RuAl2 (space group Fddd), P substituting for Al, 1 in 32; hybrid DFT (HSE06); calculated widest gap near the Fermi level 0.665 eV; calculated gap between filled and empty levels 0.000 eV [lab value: undoped RuAl2 (Fddd): band gap 0.3 eV (polycrystal, 95% dense, Arrhenius fit of resistivity above 500 K)]
KN2O2SF5 (space group #11), P(S), 1-in-4 replacement; HSE06+D3(BJ); calculated widest gap near the Fermi level 3.200 eV; calculated gap between filled and empty levels 2.391 eV; net spin moment of the cell 1 μB; largest spin moment on one atom 0.406 μB
scheelite-type CaMoO4 (space group I41/a), Lu substituting for Ca, 12.5% Lu; LC-ωPBE (remark: doubtful: the run may have ended in a false, metastable or unconverged electronic or spin state); calculated widest gap near the Fermi level 5.729 eV; calculated gap between filled and empty levels 0.000 eV; largest spin moment on one atom 0.270 μB [lab value: undoped CaMoO4 (tetragonal scheelite, I41/a): band gap 3.79 eV (powder, UV-vis diffuse reflectance)]
Na2CdSnCl6 (space group #146), S(Cl) (site 1 of 2), 1-in-24 replacement; DFT-PBEsol; calculated widest gap near the Fermi level 1.472 eV; calculated gap between filled and empty levels 0.242 eV
K2Li2SSe (space group #99), As(S), 1-in-4 replacement; hybrid DFT (HSE06); calculated widest gap near the Fermi level 1.731 eV; calculated gap between filled and empty levels 0.849 eV; net spin moment of the cell 1 μB; largest spin moment on one atom 0.469 μB
PdSe6Cl2 (space group #14), Sb(Se) (site 1 of 3), 1-in-24 replacement; TASK; calculated widest gap near the Fermi level 1.040 eV; calculated gap between filled and empty levels 1.040 eV
Be2PN3 (space group #36); hybrid DFT (HSE06); calculated widest gap near the Fermi level 6.329 eV; calculated gap between filled and empty levels 6.329 eV
scheelite-type CaSeO4; HSE06@PBE; calculated widest gap near the Fermi level 5.653 eV; calculated gap between filled and empty levels 5.653 eV